DFT results

Formula; Space group; Case; Theory; Bulk modulus B [GPa]; lab value
L12 ScPd3; Pm-3m; -; PBEsol; 169; -
MoZrCN; P4/mmm; on the lattice of HfZrCN; PET-OMAD-S (machine-learned potential); 197; -
In₂GaP₃; P3m1; -; GFN1-xTB (tight binding); 70; -
B2 RhAl; Pm-3m; -; PBE; 196; -
CdO; F-43m; -; PBEsol+U; 105; CdO (Fm-3m): bulk modulus 150 GPa (powder, high-pressure X-ray diffraction)
Ga₂ScAlO₆; R3̄; -; MACE-MPA-0 (machine-learned potential); 162; -
cubic MoC; -; -; AM05; 365; -
Al2PAs; R3m; -; PBE+D3; 77; -